Simulation summary

r²SCAN+rVV10 run on Cd1 Se4 Sn1 Tl2 (space group I4̄2m, tetragonal) finished: electron density of states mass = 0.52 m_e, effective density of conduction states at 300 K = 9.4e+18 per cm³, distance to the next conduction band = 0.92 eV, hole mass = 0.50 m_e, hole density of states mass = 0.59 m_e, effective density of valence states at 300 K = 1.2e+19 per cm³
r²SCAN run on Hf6ZrTi (space group Amm2) finished: absorption of a small sphere in water (400 to 700 nm) = 12 μm²/μm³, absorption of a small sphere in water (700 to 1350 nm) = 4.2 μm²/μm³
r²SCAN run on Pd2 Si1 (space group P4/nmm, tetragonal) finished: plasma frequency = 3.66 eV, rms Fermi velocity = 7.73 ×10⁵ m/s, resistivity times mean free path = 29.4 ×10⁻¹⁶ Ω m², lowest plasma frequency = 3.41 eV, highest plasma frequency = 3.78 eV, resistivity times mean free path along best axis = 27.1 ×10⁻¹⁶ Ω m²; vs experiment: Pd2 Si1 (P-62m): plasma energy = 2.8 eV (Drude fit to optical constants)
r²SCAN+U+rVV10 run on RaMnI4 (space group I41/amd) finished: field gradient Vzz (Ra) = -1.79 ×10²¹ V/m², field gradient's asymmetry (Ra) = 0.00, field gradient Vzz (Mn) = -1.28 ×10²¹ V/m², field gradient's asymmetry (Mn) = 0.00, quadrupole coupling size (Mn) = 10.2 MHz, highest NQR line (Mn) = 3.07 MHz
r²SCAN+rVV10 run on Bi1 In3 (space group P4/mmm, tetragonal) finished: unscreened plasma energy of free electrons = 8.05 eV, least unscreened plasma energy over polarisations = 7.98 eV, lowest plasmon = 11.11 eV, plasmonic quality −ε1/ε2 at 633 nm = 1.5, sunlight absorbed by an opaque piece = 16 %, daylight through a 10 nm film = 15 %
r²SCAN run on Co3 U1 (space group R3̄m, rhombohedral) finished: mean Bader basin volume (U) = 18.8 Å³, mean Bader basin volume (Co) = 12.1 Å³
r²SCAN run on In5 Mg1 (space group P4/mmm, tetragonal) finished: density = 6.58 g/cm³
r²SCAN run on Ga1 La2 Si1 (space group P2₁/m, monoclinic) finished: log moment slope with log volume = 0.63, hydrostatic bulk modulus = 60.1 GPa
r²SCAN run on Ca2 Pd1 Si3 (space group Fmmm, orthorhombic) finished: elastic constant (C11) = 188 GPa, elastic constant (C12) = 33.9 GPa, elastic constant (C13) = 66.6 GPa, elastic constant (C22) = 90.3 GPa, elastic constant (C23) = 34.0 GPa, elastic constant (C33) = 189 GPa
r²SCAN run on AgAlO2 (space group P63/mmc) finished: electron mass (in the ab plane) = 1.1 m_e, electron mass (along c) = 0.27 m_e
r²SCAN run on Ag2 Ga1 Sr2 (space group C2/m, monoclinic) finished: plasma frequency = 2.99 eV, rms Fermi velocity = 3.93 ×10⁵ m/s, resistivity times mean free path = 24.2 ×10⁻¹⁶ Ω m², lowest plasma frequency = 2.14 eV, highest plasma frequency = 3.39 eV, resistivity times mean free path along best axis = 19.6 ×10⁻¹⁶ Ω m²
r²SCAN run on ScInAl2 (space group P4/mmm) finished: states at the Fermi level = 0.33 per eV per atom
r²SCAN run on Ca1 Mg2 N4 Tc1 (space group Pmn2₁, orthorhombic) finished: volume = 14 Å³/atom
r²SCAN+rVV10 run on BaPb2(BO3)2 (space group P-3) finished: field gradient Vzz (Ba) = -12.1 ×10²¹ V/m², field gradient's asymmetry (Ba) = 0.00, quadrupole coupling size (Ba) = 69.1 MHz, highest NQR line (Ba) = 34.5 MHz, field gradient Vzz (Pb) = -35.4 ×10²¹ V/m², field gradient's asymmetry (Pb) = 0.00
r²SCAN run on Ge3 La1 Ni1 (space group Cmmm, orthorhombic) finished: wavelength (dip in reflectance) = 430 nm, reflectance (dip in reflectance) = 43 %
r²SCAN+rVV10 shifted to the HSE06 gap run on I6 Mg1 Pu2 (space group C2/m, monoclinic) finished: refractive index at long wavelengths = 2.63, electronic permittivity = 6.92, refractive index at 589 nm = 1.74, birefringence at long wavelengths = 0.993, birefringence at 589 nm = 1.091, onset of direct absorption at 1 per μm = 1.10 eV